DFT results

* B₂Bi₄O₉ in P2₁/c, #14: revPBE lattice constant a 11.432 Å, lattice constant b 6.811 Å, lattice constant c 11.391 Å, cell angle β 90.16 degrees
* α-samarium metal in R3̄m, #166: HSE06 lattice constant a 3.709 Å, lattice constant c 26.637 Å; vs lab value: a = 3.626, c = 26.18 Å (rhombohedral, hexagonal axes)
* half-Heusler HoNiSb: HSE06 lattice constant a 6.283 Å; vs lab value: a = 6.262 Å (powder)
* BiErPd in F4̄3m, #216: HSE06 lattice constant a 6.629 Å; vs lab value: a = 6.595 Å (300 K, powder X-ray diffraction)
* CuLa₃O₂S₃ in Pnma, #62: r2SCAN lattice constant a 14.076 Å, lattice constant b 3.938 Å, lattice constant c 12.554 Å; vs lab value: a = 14.032, b = 3.934, c = 12.521 Å (diffraction, on the paper's own axes)
* rock-salt vanadium(III) nitride in Fm3̄m, #225: LDA lattice constant a 4.042 Å; vs lab value: a = 4.14 Å (cF8)
* Rh in Fm-3m: rVV10 lattice constant a 3.867 Å; vs lab value: a = 3.79 Å (fcc)
* BaCuSF (barium copper sulfide fluoride) in P4/nmm, #129: PBE lattice constant a 4.122 Å, lattice constant c 9.106 Å; vs lab value: a = 4.123, c = 9.033 Å
* MoSi2-type Hf2Cu in I4/mmm: BEEF-vdW lattice constant a 3.186 Å, lattice constant c 11.202 Å; vs lab value: a = 3.164, c = 11.153 Å (C11b)
* phenakite-type dilithium tetrafluoroberyllate: optB86b-vdW lattice constant a 13.376 Å, lattice constant c 8.963 Å; vs lab value: a = 13.19, c = 8.87 Å (H1_3 type)
* Pt₃Ta in P2₁/m, #11: r2SCAN0 lattice constant a 4.871 Å, lattice constant b 5.525 Å, lattice constant c 9.268 Å, cell angle β 100.77 degrees
* AlAu₂Hf in Fm3̄m, #225: PBE lattice constant a 6.623 Å; vs lab value: a = 6.55 Å (Cu2AlMn type, from two-phase alloy of this nominal composition, X-ray powder diffraction)